DFT results

| crystal | space group | system | observed | method | remark | result |
|---|---|---|---|---|---|---|
| TiAu2 | I4/mmm | -0.75% biaxial strain in the (110) plane | - | GGA-PBEsol | doubtful | E(ε) − E(0) 2.630 meV per atom |
| LuPd3B | Pm-3m | - | a = 4.09 Å (diffraction) | GGA-PBEsol | - | theoretical density 11.09 g/cm^3; mean nearest-neighbor separation 2.290 Å; lattice parameter a 4.229 Å; average of the 12 shortest interatomic distances from the Lu site 2.990 Å |
| GeAs4STe6 | P-3m1 | biaxially strained by +1.5% in the (0001) plane, cell otherwise fixed | - | SCAN+rVV10 | - | calculated smallest direct gap 0.459 eV |
| VB4 | Immm | - | - | PET-OMat-S (machine-learned potential) | - | formation enthalpy -0.30 eV per atom |
| InNbO4 | P2/c | -0.8% [100] uniaxial strain | unstrained InNbO4 (P2/c): volume 11.96 Å³/atom (diffraction) | GGA-PBEsol | - | volume 12.0 Å³/atom |
| MnBeSe2 | P-4m2 | UUD spin structure | - | EV93 | - | magnetization M 0.42 μB/atom |
| C6H18SSi2 | C2/c | at 4 GPa | - | HSE06+D3 | doubtful | mh* (harmonic average over directions) 3.198 mₑ |
| K2Li2HfS4 | C2/m | - | - | HSE | - | lattice parameter a 14.34 Å; b 3.865 Å; c-axis lattice parameter 7.420 Å; theoretical density 3.432 g/cm^3; mean nearest-neighbor separation 2.567 Å; conventional-cell β 110.2 ° |
| Co3CuInSn | P3m1 | - | - | AM05 | - | formation enthalpy 0.07 eV per atom |
| B2AsN | P-4m2 | - | - | HSE | - | volume 9.3 Å³/atom |
| BaPdPt2O6 | Cmmm | - | - | r²SCAN | - | volume 13.0 Å³/atom |
| La2Cu2PbSn | P-6m2 | biaxially strained by -0.8% in the (0001) plane | - | PET-OMAD-S (machine-learned potential) | - | E(ε) − E(0) 1.248 meV per atom; half-trace of the in-plane stress tensor (compression negative) -1.057 GPa |